Computed values

rocksalt NaCl (Fm-3m, #225), (110) slab, thickness t = 5.9 Å by PBE+D3 → surface energy 0.50 J/m2; vs observed: NaCl (Fm-3m): surface energy = 0.3 J/m² (single crystal)
BaCaW2O8 (I-4), neutral Ca-on-W antisite (site 2 of 2), 24-atom cell, from the pure elements by DFT-PBEsol (remark: doubtful) → formation energy 5.92 eV
SnTiS$_{4}$ (P-3m1, #164) by optB88-vdW → theoretical widest gap near the Fermi level 0.335 eV, theoretical gap between filled and empty levels 0.335 eV
PtNa$_{4}$O$_{4}$ (I4/m, #87) by DFT-PBE → volume 13.7 Å³/atom
Ru$_{2}$TaTi (P4/mmm, #123), (110) slab, thickness t = 4.3 Å by r2SCAN+rVV10 → work function 4.47 eV
TiFeBiPbO$_{6}$ (Imm2, #44) by HSEsol → theoretical band gap 2.51 eV
tetragonal MgH$_{2}$ by PET-OMat-S (machine-learned potential) → shear modulus (Hill average) 33.59 GPa, Young's modulus (Hill average) 82.23 GPa, elastic constant C11 71.08 GPa, elastic constant C12 34.24 GPa, elastic constant C13 29.67 GPa, elastic constant C33 129.4 GPa
ZnPd$_{3}$ (P6$_{3}$/mmc, #194), (0001) slab, thickness t = 6.8 Å by DFT-PBE → mean distance to the nearest neighbour 2.732 Å, distance between the film's outermost nuclei 4.506 Å, shortest distance between two atoms 2.708 Å
Al$_{4}$InSb$_{5}$ (R3m, #160) by DFT (LDA) (remark: doubtful: it includes the strain energy of another functional's geometry) → formation energy -0.17 eV/atom
SnTiSr$_{2}$O$_{6}$ (C2/m, #12), neutral strontium vacancy (V$_{\mathrm{Sr}}$), 30-atom simulation cell by DFT (r2SCAN) → largest spin moment on one atom 0.177 μB
SiGe$_{3}$ (R3m, #160) by PET-MAD-S 1.6 (machine-learned potential) → volume 22.1 Å³/atom
double perovskite WZnSr$_{2}$O$_{6}$ (P2$_{1}$/c, #14), (010) slab, thickness t = 5.6 Å by DFT (r2SCAN) (remark: doubtful: it includes the strain energy of another functional's geometry) → surface energy 1.09 J/m2
2H-SnS$_{2}$ (P-3m1, #164) by HSE06@PBE → theoretical smallest direct gap 2.562 eV; vs observed: smallest direct gap = 2.88 eV (optical measurement)
Pt$_{3}$TeSe$_{5}$ (P3m1, #156), gallium incorporated on the platinum sublattice (Ga$_{\mathrm{Pt}}$) (site 2 of 3), 1 out of 12 by rev-vdW-DF2 → substitution energy -0.41 eV
fcc Ru by MACE-MPA-0 (machine-learned potential) → volume 14.0 Å³/atom; vs observed: Ru (P63/mmc): volume = 13.57 Å³/atom (diffraction)
wurtzite CuCl (P6$_{3}$mc, #186), (11-20) slab, thickness t = 7.7 Å by DFT-PBE → electron affinity 3.69 eV
Tl2ZnI3Cl (P21) by PET-OMAD-S (machine-learned potential) → shear modulus (Hill average) 4.64 GPa, Young's modulus (Hill average) 11.78 GPa, highest zone-centre vibration of the computed cell 277.3 cm⁻¹, Poisson's ratio (Hill average) 0.271, longitudinal speed of sound in a polycrystal 1.588 km/s, transverse speed of sound in a polycrystal 0.891 km/s
CdSiBi2 (I-42d), (110) surface, 6.9 Å film by HSEsol → theoretical smallest direct gap 0.367 eV
RbLi4La (P6/mmm) by DFT-PBE (remark: doubtful: it includes the strain energy of another functional's geometry) → formation energy 0.20 eV/atom
AgCaGe (P-62m, #189), indium incorporated on the silver sublattice (In$_{\mathrm{Ag}}$), dopant: In, 16.7% by DFT (r2SCAN) → density of states within about 0.4 eV of the Fermi level 0.426 states/eV per atom
VCoSi (Pnma), (010) surface, 3.5 Å film by DFT (r2SCAN) → work function 4.64 eV
AlAgSeTe (Cc, #9), (010) slab, thickness t = 8.8 Å by DFT-PBE → mean distance to the nearest neighbour 2.536 Å, distance between the film's outermost nuclei 7.791 Å, shortest distance between two atoms 2.412 Å
HgCd$_{4}$Te$_{5}$ (I-4, #82), (100) slab, thickness t = 10.3 Å by DFT-PBEsol → mean distance to the nearest neighbour 2.717 Å, distance between the film's outermost nuclei 9.657 Å, shortest distance between two atoms 2.651 Å
orthorhombic GaInAl2Te3Se(0 1 0) (Immm, No. 71), slab thickness = 5.8 Å by DFT (r2SCAN) → work function 4.12 eV